Computed values

Calculations on a sheet of Bi3SbTe6 (space group Cm) (1 layer) with PBE+D3(BJ) yield an E$_{vac}$ − E$_{CBM}$ of 4.26 eV.
With PBE+D3(BJ), we obtain for MoAsI (space group R3m) an E$_{form}$ of -0.09 eV per atom.
With PBE, we obtain for a (11-20)-oriented PbSnTe$_3$ surface (space group R3m, rhombohedral) (6.5-Å-thick slab) a ⟨d$_{NN}$⟩ of 2.885 angstrom, a height difference between the highest and lowest nuclei in the film of 5.161 angstrom and a smallest interatomic separation of 2.760 angstrom.
With rVV10, we obtain for P$_{Te}$ in Ti$_2$CTe$_2$ (space group I4/mmm, tetragonal) (on 1 of 10 sublattice sites) a mean density of states in a window of roughly ±0.4 eV centred on E$_F$ of 0.636 states/eV per atom.
Calculations on InAlN$_2$ (space group P3m1, trigonal) with PET-OMAD-S (machine-learned potential) yield an atomic volume of 12.9 Å³/atom.
Calculations on a neutral Br vacancy in a sheet of CdBr2 (36-atom cell, Br-rich) with PBE yield a formation energy of 2.98 eV.
With PBE, we obtain for Ge substituting for Al in AlBN2 (space group P3m1) (1 in 9) an energy of substitution of 5.12 eV.
Calculations on a (001)-oriented MoPt2-type VNi$_2$ surface (3.8-Å-thick slab) with PET-OMat-S (machine-learned potential) yield a surface energy γ of 2.63 J/m2.
Calculations on the (110) surface of Na2PS3 (space group C2/m) (5.6 Å film) with LAK yield a calculated band gap of 3.58 eV.
With PBEsol, we obtain for an isolated sheet of ZrCl (remark: doubtful) a mean density of states in a window of roughly ±0.4 eV centred on E$_F$ of 0.242 states/eV per atom.
Calculations on In$_2$GaAl$_3$As$_6$ (space group Cm, monoclinic) with PBEsol yield a calculated band gap of 0.64 eV.
Calculations on the (11-20) surface of GaAlP2 (space group P3m1) (5.8 Å film) with PBE yield an E$_{vac}$ − E$_{CBM}$ of 4.56 eV.
With SCAN, we obtain for Sr substituting for Ba in BaPd2PAs (space group P4mm) (25% Sr) (remark: doubtful) a mean density of states in a window of roughly ±0.4 eV centred on E$_F$ of 0.345 states/eV per atom.
Calculations on neutral B$_{i}$ in FeCoNi (space group Imm2, orthorhombic) (27-atom cell, chemical potentials of the pure elements) with SevenNet-0 (machine-learned potential) yield a formation energy of -0.04 eV.
With PBEsol, we obtain for a (100)-oriented film of In$_2$AlN$_3$ (≈10-Å-thick layer with the outermost In substituted by Sc, indices in the ordered crystal's lattice basis) an E$_{vac}$ − E$_{CBM}$ of 2.08 eV.
With PBEsol, we obtain for Ge$_{15}$P (space group C2/m, monoclinic) (dopants on mutually distant sites) a mean density of states in a window of roughly ±0.4 eV centred on E$_F$ of 0.246 states/eV per atom.
Calculations on neutral Sb$_{Pt}$ in pyrite-type PtSb$_2$ (space group Pa-3, cubic) (supercell of 48 atoms) with r2SCAN yield a mean density of states in a window of roughly ±0.4 eV centred on E$_F$ of 0.182 states/eV per atom.
Calculations on the (111) surface of L12 AuCu3 (space group Pm-3m) (4.3 Å film) with EAM (force field) yield a surface energy γ of 1.37 J/m2.
Calculations on Rb$_2$AgInBr$_3$Cl$_3$ (space group Fmm2, orthorhombic) with PBEsol yield a density ρ of 4.145 g/cm³, a ⟨d$_{NN}$⟩ of 2.811 angstrom, a cell parameter a of 10.30 angstrom, a b-axis lattice constant of 10.86 angstrom, a c-axis lattice parameter of 10.60 angstrom and an average distance from Br to its 2 nearest neighbors of 2.717 angstrom.
Calculations on an isolated sheet of InSe (space group R3m, rhombohedral) (2-layer) with PBEsol+D3(BJ) yield a calculated band gap of 1.03 eV. As measured, InSe (R3m) has a band gap of 1.62 eV (nanostructure, 4 layers, 300 K, Photoluminescence).
With HSE06@PBE, we obtain for an isolated sheet of 1T-SnS$_2$ (2-layer) an E$_{vac}$ − E$_{CBM}$ of 4.99 eV. As measured, SnS2 (P-3m1) has an electron affinity of 4.2 eV.
Calculations on Sn2GeSi5 (space group Amm2) with r2SCAN (remark: doubtful: the gap is so narrow that the bands may be inverted) yield an electron band mass of 0.27 m₀.
Calculations on In$_2$AlP$_3$ (space group P3m1, trigonal) with HSE06@PBE yield a calculated largest gap near E$_F$ of 1.949 eV and a calculated energy gap between occupied and unoccupied states of 1.949 eV.
Calculations on a sheet of SnGeHf2O6 with optB88-vdW (remark: doubtful: the cell and its end members may not have kept one structure) yield a mixing energy relative to isostructural SnHfO$_3$ and GeHfO$_3$ sheets of -0.796 meV per atom.